revPBE predicts that a (100)-oriented surface of PtCuAl₄ (I422, #97) (9.1 Å film) (remark: doubtful: it includes the strain energy of another functional's geometry) has a surface energy of 1.44 J/m².
EAM (force field) gives MgCuAg (Imma, #74) an elastic Debye temperature of 271.5 K.
PBEsol predicts that Mg₂SnO₂Se₂ (Cm, #8) has a formation energy of -1.40 eV per atom.
PBEsol predicts that a (11-20)-oriented surface of ordered Sc₀.₅Ga₀.₂₅Al₀.₂₅N (P3m1, #156) (8.3 Å film) has a mean distance to the nearest neighbour of 1.936 Å, a distance between the film's outermost nuclei of 7.014 Å and a shortest distance between two atoms of 1.809 Å.
r2SCAN gives B1 zinc oxide a volume of 9.7 Å³ per atom. Measurements on ZnO (P63mc) find a volume of 11.90 Å³/atom (298 K, diffraction).
PET-MAD-S 1.6 (machine-learned potential) predicts that HfTaC2 (P-4m2) has a shear modulus (Hill average) of 81.46 GPa, a Young's modulus (Hill average) of 213.6 GPa and an energy of mixing from HfC and TaC in the F-43m structure of -60.14 meV/atom. Experimentally, HfTaC2 (alloy, Fm-3m) has a Young's modulus of 559.3 GPa.
PET-MAD-S 1.6 (machine-learned potential) predicts that S at the P position (site 2 of 2) in Ti₂P (P31m, #157) (1 in 9) has a substitution energy of 0.06 eV.
PBEsol gives a (001)-oriented surface of orthorhombic copper(II) sulfide (Cmcm, #63) (13.7 Å film) (remark: doubtful: it includes the strain energy of another functional's geometry) a surface energy of 0.77 J/m².
PBEsol predicts that a (11-20)-oriented surface of LiCrPBr (P3m1, #156) (3.5 Å film) has a mean distance to the nearest neighbour of 2.387 Å, a distance between the film's outermost nuclei of 2.366 Å and a shortest distance between two atoms of 2.233 Å.
PBE gives the (100) surface of HfO2 (P42/nmc) (9.0 Å film) an electron affinity of 1.94 eV. As measured, HfO2 (phase not stated) has an electron affinity of 2.7 eV.
BLYP predicts that a (001)-oriented surface of rock-salt magnesium sulfide (Fm-3m, #225) (7.8 Å film) has an ionization energy of 5.14 eV.
PBE gives cubic cadmium selenide (F-43m, #216) a volume of 29.6 Å³ per atom. When CdSe (P63mc) is measured, the volume is 28.05 Å³/atom (diffraction).
revTPSS gives a (11-20)-oriented surface of ordered CdS₀.₅Se₀.₅ (P3m1, #156) (8.6 Å film) an electron affinity of 4.16 eV.
LDA predicts that Zn at the In position in ordered Ga₀.₅In₀.₅N (P3m1, #156) (1 in 9) has a lattice constant a of 3.293 Å, a lattice constant c of 5.442 Å, a mean distance from the doped site to its 4 nearest neighbours of 1.988 Å and a change in volume per atom of -1.698 %.
WC gives Sn6Ge3PbSi2 (C2) (remark: doubtful: it includes the strain energy of another functional's geometry) an energy of mixing from Sn2GeSi and Sn2GePb in the P-4m2 structure of 4.941 meV/atom.
HSE06@PBE gives Al₃As₂Sb (P3m1, #156) a computed band gap of 1.26 eV.
PBE gives the (100) surface of RuAl2 (I4/mmm) (4.7 Å film) a work function of 4.36 eV.
PBEsol gives Nb at the Ti position in ordered Hf₀.₇₅Ti₀.₂₅N (Pm-3m, #221) (1 in 4) a lattice constant a of 4.442 Å, a mean distance from the doped site to its 6 nearest neighbours of 2.277 Å and a change in volume per atom of 0.440 %.
PBE+D3(BJ) predicts that β-silicon carbide has a computed smallest direct gap of 4.557 eV. As measured, SiC (F-43m) has a smallest direct gap of 6.0 eV (3C, 298 K).
r2SCAN+D3(BJ) predicts that a free-standing 2D crystal of Ge₂CO₂ (I-4m2, #119) (3 layers) has a mean distance to the nearest neighbour of 1.830 Å, a height between the outermost atoms of 16.30 Å and a mean spacing of the layers of 6.090 Å.
PBE gives CsPbCl₂F (Cmmm, #65) a density of 4.386 g/cm³, a mean distance to the nearest neighbour of 2.873 Å, a lattice constant a of 9.579 Å, a lattice constant b of 11.65 Å, a lattice constant c of 5.835 Å and a mean distance from F to its 2 nearest neighbours of 2.403 Å.
HSE06@PBE gives a (001)-oriented surface of γ-stannous fluoride (P4₁2₁2, #92) (8.2 Å film) an ionization energy of 6.40 eV.
SevenNet-0 (machine-learned potential) gives In₃PSb₂ (Imm2, #44) a lowest optical phonon at the zone centre (negative if imaginary) of 42.79 cm⁻¹.
MACE-MPA-0 (machine-learned potential) gives B₂NAs (P3m1, #156) a volume of 10.1 Å³ per atom.